DFT results

Within optB88-vdW, Ti3SnC2Ge2 (P3m1) (remark: doubtful: it includes the strain energy of another functional's geometry) is found to have a ΔHf of 0.2 eV/atom.

magnesium cadmium telluride (MgCdTe2) (Pmn2_1) was studied in PBE, where its crystal density equals 4.591 g cm⁻³, its mean NN distance equals 2.830 Å, its lattice parameter a equals 4.653 Å, its lattice constant b equals 8.018 Å, its unit-cell parameter c equals 7.599 Å and its avg. NN distance at the Cd site (4 neighbors) equals 2.868 Å.

Within r2SCAN, Al2AsBi (P-4m2) is found to have a min. optical phonon freq. at Γ (imag. as negative) of 69.56 cm^-1.

tantalum niobium silicide (Ta2NbSi6) (C222) ((001) plane strained biaxially by -2%) was studied in SevenNet-l3i5 (machine-learned potential), where its V/N equals 14 Å3/atom.

SnCsBrI2 perovskite (P4/mmm) was studied in PBEsol, where its ΔHf equals -1.2 eV/atom.

Within PBE, tungsten molybdenum oxide (WMoO6) (Amm2) is found to have a min. optical phonon freq. at Γ (imag. as negative) of 81.56 cm^-1, a mean high-frequency relative permittivity of 5.683 and a long-wavelength refractive index n∞ averaged over polarisation directions of 2.384.

barium copper fluoride (BaCuF4) (Cmc2_1) (-3% [001] uniaxial strain) was studied in PBEsol, where its distance from Cu to its farthest first-shell neighbor equals 2.206 Å and its strain averaged over the two transverse directions equals 1.102 %.

Within HSE06@PBE, cesium lithium lead chloride (CsLiPb2Cl6) (P4/mmm) is found to have a calculated E_gap of 3.0 eV.

Within r2SCAN+D3(BJ)-ATM, hafnium molybdenum nitride (Hf3MoN4) (Cmmm) is found to have a density of states within about 0.2 eV of the Fermi energy of 0.220 states/eV per atom, a G_Hill of 169.8 GPa, a Young's modulus E in the Hill approximation of 426.4 GPa, a polycrystalline Poisson's ratio ν (Hill average) of 0.255, a longitudinal wave velocity of the polycrystalline aggregate of 6.373 km s⁻¹ and an isotropic aggregate VS of 3.653 km s⁻¹.

tungsten molybdenum nitride (WMo2N3) (P-6m2) was studied in r2SCAN, where its density of states within about 0.4 eV of the Fermi energy equals 0.455 states/eV per atom.

Within PBEsol, indium yttrium aluminum nitride (InY2AlN4) (P3m1) ((0001) plane strained biaxially by -1%) is found to have a V/N of 15 Å3/atom.

GaCuAsCl (I2_12_12_1) ((100) plane strained biaxially by -1.6%) was studied in PBE, where its elastic strain energy equals 2.074 meV per atom and its average of the two in-plane principal stresses (tension taken as positive) equals -0.848 GPa.

Within PBEsol, cesium tin fluoride (Cs2SnF6) (P-3m1) is found to have a G_Hill of 13.21 GPa, a Young's modulus E in the Hill approximation of 34.04 GPa, a C11 of 49.68 GPa, a C12 of 20.94 GPa and a C13 of 17.24 GPa.

lead tin oxide (PbSnO3) (P4mm) was studied in WC, where its calculated E_gap equals 1.2 eV. In the lab, PbSnO3 (Fd-3m) shows a band gap of 2.8 eV (powder, UV-vis diffuse reflectance).

Within PBEsol, wurtzite LiF (P63mc) is found to have a V/N of 10 Å3/atom. Experimentally, LiF (Fm-3m) has a volume of 8.17 Å³/atom (diffraction).

Hg2STe (P-4m2) was studied in SCAN (remark: doubtful: it includes the strain energy of another functional's geometry), where its ΔHf equals -0.1 eV/atom.

the Na-Y-Bi compound NaYBi (I4/mmm) ((001) plane strained biaxially by -1.5%) was studied in PBE, where its lattice parameter a equals 4.421 Å, its unit-cell parameter c equals 17.73 Å, its crystal density equals 6.151 g cm⁻³, its mean NN distance equals 3.153 Å, its shortest Bi–X distance (X in the first shell) equals 3.167 Å and its distance from Bi to its farthest first-shell neighbor equals 3.393 Å.

Within r2SCAN+rVV10, a 2D sheet of Sn2GeMgO4 (remark: doubtful) is found to have an ionisation energy of 4.8 eV.

Within rev-vdW-DF2, PdTe2 (P-3m1) is found to have a density of states within about 0.2 eV of the Fermi energy of 0.479 states/eV per atom.

wurtzite InAs (P6_3mc) was studied in PBE, where its ΔHf equals -0.2 eV/atom. Experimentally, InAs (F-43m) has a formation enthalpy of -13.5 kcal/mol (298 K).

Within SevenNet-0 (machine-learned potential), sodium tantalum niobium oxide (Na3TaNb2O9) (Cmmm) is found to have a min. optical phonon freq. at Γ (imag. as negative) of -152.2 cm^-1.

Pb4SSe3 (Pmm2) was studied in GLLB-SC (remark: doubtful), where its effective mass of electrons equals 0.18 m_e.

TiCd2SiO6 (Fm-3m) was studied in PW91, where its calculated smallest direct gap equals 0.510 eV.

Ta3NbSe10 (Pm) was studied in PBEsol, where its ΔHf equals -0.4 eV/atom.